orthorhombic Co4Ba2O7 (space group #44) was studied in r2SCAN+U, where its magnetization M equals 0.00 μB per atom.

monoclinic FeAgCsF6 (space group #15) was studied in r2SCAN+U, where its volume per atom equals 17.1 Å³/atom. When FeAgCsF6 (Pnma) is measured, the volume is 16.27 Å³/atom (diffraction).

orthorhombic SnIrSc (space group #44) was studied in GGA-PBE, where its mass per unit volume equals 10.27 g/cm³, its energy relative to competing phases equals -92 meV per atom, its E_coh equals 5.66 eV/atom and its D(EF) equals 0.50 per eV per atom.

rhombohedral GaOs2Ta2 (space group #166) was studied in r2SCAN meta-GGA, where its magnetization M equals 0.00 μB per atom.

RbClF2 (space group P4/mmm) was studied in diffusion Monte Carlo on cohesion (with LDA's fixed nodes), where its DMC cohesive energy equals 2.65 eV/atom.

cubic RhRuFe2 (space group #225) was studied in r2SCAN meta-GGA, where its magnetization M equals 2.25 μB per atom.

Within HSE06 hybrid DFT, orthorhombic PdF2 (palladium(II) fluoride) (space group #61) is found to have a volume per atom of 14.7 Å³/atom. Experiment gives PdF2 (P42/mnm) a volume of 13.87 Å³/atom (diffraction).

Within r2SCAN+rVV10, tetragonal Ru2EuP2 (space group #139) is found to have a mass per unit volume of 8.18 g/cm³, an E_coh of 5.66 eV/atom and a D(EF) of 0.44 per eV per atom.

Bi2O3 (space group P63mc) was studied in r2SCAN meta-GGA, where its mass per unit volume equals 10.15 g/cm³, its energy relative to competing phases equals 52 meV per atom and its E_coh equals 3.85 eV/atom. In experiments on Bi2O3 (P21/c), the cohesive energy is 1735.6 kJ/mol (298.15 K, enthalpy of atomisation at 298 K). In experiments on Bi2O3 (α (bismite), P21/c), the density is 9.371 g/cm³ (X-ray).

Within r2SCAN meta-GGA, orthorhombic Pt4RhMn3 (space group #65) is found to have a magnetization M of 0.56 μB per atom.

trigonal Zr3N2Se2Br2 (space group #164) was studied in r2SCAN+rVV10, where its formation energy from the elements equals -1.81 eV/atom.

rhombohedral K2CaC2O6 (space group #166) was studied in GGA-PBE, where its mass per unit volume equals 2.49 g/cm³, its energy relative to competing phases equals -15 meV per atom and its E_coh equals 5.48 eV/atom. As measured, it has a density of 2.61 g/cm³ (bütschliite, X-ray density).

Within r2SCAN+U, rock-salt manganese(II) oxide (space group #225) is found to have a formation energy from the elements of -1.97 eV/atom. Experimentally, MnO (Fm-3m) has a formation enthalpy of -1.996 eV/atom (cubic, 298 K).

Within r2SCAN+rVV10, rhombohedral Bi2CaTe4 (space group #166) is found to have a volume per atom of 34.9 Å³/atom.

NaLiAu4 (space group F-43m) was studied in r2SCAN meta-GGA, where its compression modulus equals 87 GPa.

Within r2SCAN+rVV10, chalcopyrite BeSiAs2 (space group I-42d) is found to have a volume per atom of 18.8 Å³/atom.